Q: What does DFT (PBE) give for Sn2GeSiO8 [Cmm2] (remark: without LO-TO splitting)?
A: The highest phonon wavenumber at q = 0 (without LO–TO splitting) is 783 1/cm.

Task: estimate the PET-OMat-S (machine-learned potential) result for Mn3RhN [Pm-3m] (remark: without LO-TO splitting).
Answer: highest phonon wavenumber at q = 0 (without LO–TO splitting) 541 1/cm

Q: What does MACE-MPA-0 (machine-learned potential) give for InGaPSb [Pmm2] (remark: without LO-TO splitting)?
A: The highest phonon wavenumber at q = 0 (without LO–TO splitting) is 295 1/cm.

Q: What does RPBE give for rock-salt TiN [Fm-3m] (remark: without LO-TO splitting)?
A: The highest phonon wavenumber at q = 0 (without LO–TO splitting) is 493 1/cm.

Q: What does MACE-MPA-0 (machine-learned potential) give for intermetallic LuYCu6 [R-3m] (remark: without LO-TO splitting)?
A: The highest phonon wavenumber at q = 0 (without LO–TO splitting) is 208 1/cm.

Task: estimate the GFN1-xTB (tight binding) result for Ge13C3 [Cm] (remark: doubtful: it relaxed to a cell whose proportions differ from the given one's by over 8%; without LO-TO splitting).
Answer: highest phonon wavenumber at q = 0 (without LO–TO splitting) 592 1/cm

Task: estimate the PBE+D3(BJ) result for WMoS2Te2 [P-6m2] (+0.75% shear strain between [11-20] and [0001]) (remark: without LO-TO splitting).
Answer: highest phonon wavenumber at q = 0 (without LO–TO splitting) 404 1/cm

Q: What does PET-MAD-S 1.6 (machine-learned potential) give for GeHf2C2Sn [P3m1] (remark: without LO-TO splitting)?
A: The highest phonon wavenumber at q = 0 (without LO–TO splitting) is 678 1/cm.

Q: What does PET-OMat-S (machine-learned potential) give for the strontium silicide SrSi2 [P-3m1] (remark: without LO-TO splitting)?
A: The highest phonon wavenumber at q = 0 (without LO–TO splitting) is 412 1/cm.

Q: What does DFT (PBEsol) give for the zirconium oxide ZrO2 [Pnma] (remark: without LO-TO splitting)?
A: The highest phonon wavenumber at q = 0 (without LO–TO splitting) is 943 1/cm.
In experiments on ZrO2 (monoclinic, P21/c), the highest zone-centre phonon is 753 cm⁻¹ (powder, Raman spectroscopy).

Task: estimate the PET-OMat-S (machine-learned potential) result for laurite (RuS2) (remark: without LO-TO splitting).
Answer: highest phonon wavenumber at q = 0 (without LO–TO splitting) 416 1/cm

Task: estimate the PBE+D3(BJ) result for NaGaSeTe [R3m] (remark: without LO-TO splitting).
Answer: highest phonon wavenumber at q = 0 (without LO–TO splitting) 179 1/cm

Task: estimate the DFT (PBEsol) result for a sheet of platinum selenide PtSe2 (on the lattice of PtS2) (remark: without LO-TO splitting).
Answer: highest phonon wavenumber at q = 0 (without LO–TO splitting) 241 1/cm

Q: What does DFT-LDA give for the sodium silver selenide NaAgSe [P4/nmm] (+1.5% biaxial strain in the (001) plane) (remark: without LO-TO splitting)?
A: The highest phonon wavenumber at q = 0 (without LO–TO splitting) is 182 1/cm.

Q: What does DFT (PBEsol) give for YAlN2 [P3m1] (remark: without LO-TO splitting)?
A: The highest phonon wavenumber at q = 0 (without LO–TO splitting) is 752 1/cm.

Task: estimate the DFT (PBEsol) result for the lithium tantalum oxide LiTaO3 [Cmcm] (-2% biaxial strain in the (100) plane) (remark: without LO-TO splitting).
Answer: highest phonon wavenumber at q = 0 (without LO–TO splitting) 893 1/cm

Q: What does PBEsol+D3(BJ) give for wurtzite AlP [P63mc] (+2% uniaxial strain along [1-100]) (remark: without LO-TO splitting)?
A: The highest phonon wavenumber at q = 0 (without LO–TO splitting) is 440 1/cm.

Task: estimate the PET-OMat-S (machine-learned potential) result for the titanium nickel silicide Ti2NiSi3 [C222] (remark: without LO-TO splitting).
Answer: highest phonon wavenumber at q = 0 (without LO–TO splitting) 402 1/cm

Task: estimate the DFT (PBEsol) result for the scandium gallium yttrium nitride ScGa2Y3N6 [Cm] (on the lattice of ScGa2In3N6) (remark: without LO-TO splitting).
Answer: highest phonon wavenumber at q = 0 (without LO–TO splitting) 726 1/cm

Q: What does DFT (PBEsol) give for CaCu5-type ThNi5 (remark: without LO-TO splitting)?
A: The highest phonon wavenumber at q = 0 (without LO–TO splitting) is 321 1/cm.

Task: estimate the PET-OMat-S (machine-learned potential) result for the zirconium indium nitride Zr2InN2 [I4/mmm] (at 2 GPa) (remark: without LO-TO splitting).
Answer: highest phonon wavenumber at q = 0 (without LO–TO splitting) 603 1/cm

Task: estimate the DFT (PBE) result for tetragonal BaTiO3 [P4mm] (+2% biaxial strain in the (001) plane) (remark: without LO-TO splitting).
Answer: highest phonon wavenumber at q = 0 (without LO–TO splitting) 534 1/cm
As measured, unstrained BaTiO3 (P4mm) has a highest zone-centre phonon of 515 cm⁻¹ (single crystal, Raman).

Q: What does SevenNet-l3i5 (machine-learned potential) give for PbHfO2F2 [R3m] (remark: without LO-TO splitting)?
A: The highest phonon wavenumber at q = 0 (without LO–TO splitting) is 614 1/cm.

Q: What does DFT-LDA give for AlBAs2 [R3m] (remark: without LO-TO splitting)?
A: The highest phonon wavenumber at q = 0 (without LO–TO splitting) is 644 1/cm.